DFT results

## rock-salt zirconium carbide [Fm-3m, cubic], under 2 GPa
PBEsol results
DOS near EF (about ±0.2 eV): 0.153 states/eV per atom
mean carrier speed at the Fermi energy: 5.592 10⁵ m/s
free-carrier plasma energy averaged over all directions: 3.223 eV
direction-averaged resistivity scaling figure of merit (ρ0λ): 30.32 10⁻¹⁶ Ω m²

## AgAl [I41/amd]
r²SCAN results
DOS near EF (about ±0.2 eV): 0.340 states/eV per atom
mean carrier speed at the Fermi energy: 10.34 10⁵ m/s
free-carrier plasma energy averaged over all directions: 8.082 eV
free-carrier plasma energy in the ab plane: 8.319 eV
c-axis Drude plasma frequency: 7.588 eV
direction-averaged resistivity scaling figure of merit (ρ0λ): 8.645 10⁻¹⁶ Ω m²

## MoSi2-type Ti2Pd [I4/mmm], +0.75% biaxial strain in the (001) plane
PBEsol results
DOS near EF (about ±0.2 eV): 0.614 states/eV per atom
mean carrier speed at the Fermi energy: 4.248 10⁵ m/s
free-carrier plasma energy averaged over all directions: 4.519 eV
free-carrier plasma energy in the ab plane: 4.780 eV
c-axis Drude plasma frequency: 3.948 eV
direction-averaged resistivity scaling figure of merit (ρ0λ): 11.21 10⁻¹⁶ Ω m²

## TiTa2C3 [P-3m1, trigonal]
rev-vdW-DF2 results
DOS near EF (about ±0.2 eV): 0.304 states/eV per atom

## ZrNbCN [P3m1]
PW91 results
DOS near EF (about ±0.2 eV): 0.197 states/eV per atom
mean carrier speed at the Fermi energy: 4.790 10⁵ m/s

## C15 yttrium dialuminide
PBE results
DOS near EF (about ±0.2 eV): 0.587 states/eV per atom

## C15 LaMg2 [Fd-3m]
PBEsol results
DOS near EF (about ±0.2 eV): 0.933 states/eV per atom
free-carrier plasma energy averaged over all directions: 3.512 eV
direction-averaged resistivity scaling figure of merit (ρ0λ): 15.47 10⁻¹⁶ Ω m²

## Li2MgTl [Fm-3m, cubic]
LDA results
DOS near EF (about ±0.2 eV): 0.296 states/eV per atom
mean carrier speed at the Fermi energy: 10.07 10⁵ m/s
Voigt–Reuss–Hill shear modulus: 22.17 GPa
Hill-averaged Young's modulus: 54.79 GPa
elastic stiffness c11: 44.85 GPa
elastic stiffness c12: 29.43 GPa

## Sc2BC2 [I4/mmm, tetragonal]
LDA results
DOS near EF (about ±0.2 eV): 0.365 states/eV per atom

## hexagonal niobium diboride, uniaxial strain ∥ [11-20]: -1%
r²SCAN results
DOS near EF (about ±0.2 eV): 0.338 states/eV per atom
mean carrier speed at the Fermi energy: 8.436 10⁵ m/s
free-carrier plasma energy averaged over all directions: 8.729 eV
direction-averaged resistivity scaling figure of merit (ρ0λ): 5.978 10⁻¹⁶ Ω m²
strain energy per atom: 1.521 meV/atom
σ (uniaxial, tension positive): -5.370 GPa

## fluorite-type lanthanum dihydride
r²SCAN results
DOS near EF (about ±0.2 eV): 0.303 states/eV per atom
mean carrier speed at the Fermi energy: 5.353 10⁵ m/s
free-carrier plasma energy averaged over all directions: 3.978 eV
direction-averaged resistivity scaling figure of merit (ρ0λ): 17.32 10⁻¹⁶ Ω m²
measured: LaH2 (Fm-3m): plasma energy = 3.88 eV (film, ellipsometry)

## Ta2RuPt [I4/mmm, tetragonal]
PBE results
DOS near EF (about ±0.2 eV): 0.661 states/eV per atom
mean carrier speed at the Fermi energy: 5.731 10⁵ m/s

## ditantalum boride (Ta2B) [P-3m1, trigonal]
LDA results
DOS near EF (about ±0.2 eV): 0.699 states/eV per atom
mean carrier speed at the Fermi energy: 4.006 10⁵ m/s

## B2 rhodium aluminide [Pm-3m, cubic], fixed RhGa cell
PBEsol results
DOS near EF (about ±0.2 eV): 0.316 states/eV per atom
mean carrier speed at the Fermi energy: 5.179 10⁵ m/s

## B2 ruthenium aluminide [Pm-3m, cubic], under 2.5 GPa
WC results
DOS near EF (about ±0.2 eV): 0.784 states/eV per atom
mean carrier speed at the Fermi energy: 5.620 10⁵ m/s

## YNi2Si2 [I4/mmm, tetragonal]
vdW-DF-cx results
DOS near EF (about ±0.2 eV): 0.622 states/eV per atom

## W5Ti3 [R32], on the lattice of W5Mo3
r²SCAN results
DOS near EF (about ±0.2 eV): 1.037 states/eV per atom

## lanthanum hexaboride (LaB6) [Pm-3m, cubic], uniaxial strain ∥ [001]: +2%
PBE results
DOS near EF (about ±0.2 eV): 0.121 states/eV per atom

## ZrLi [Pm-3m], on the lattice of ZrRu
RPBE results
DOS near EF (about ±0.2 eV): 0.984 states/eV per atom
mean carrier speed at the Fermi energy: 3.396 10⁵ m/s
free-carrier plasma energy averaged over all directions: 4.489 eV
direction-averaged resistivity scaling figure of merit (ρ0λ): 9.781 10⁻¹⁶ Ω m²

## tin(II) telluride (SnTe) [R-3m, rhombohedral], fixed GeTe cell
r²SCAN results
remark: doubtful
DOS near EF (about ±0.2 eV): 0.140 states/eV per atom

## C54-titanium disilicide
r²SCAN results
DOS near EF (about ±0.2 eV): 0.343 states/eV per atom
free-carrier plasma energy averaged over all directions: 5.335 eV
direction-averaged resistivity scaling figure of merit (ρ0λ): 12.04 10⁻¹⁶ Ω m²
measured: plasma energy = 4.2 eV (optical)

## AuInBi [P4/nmm, tetragonal], fixed AuInSb cell
PBEsol results
DOS near EF (about ±0.2 eV): 0.378 states/eV per atom

## IrRhAl2 [P4/mmm, tetragonal]
RPBE results
DOS near EF (about ±0.2 eV): 0.321 states/eV per atom
mean carrier speed at the Fermi energy: 4.384 10⁵ m/s

## ordered Si0.5Sn0.5 [R-3m, rhombohedral]
r²SCAN results
DOS near EF (about ±0.2 eV): 0.168 states/eV per atom
mean carrier speed at the Fermi energy: 4.507 10⁵ m/s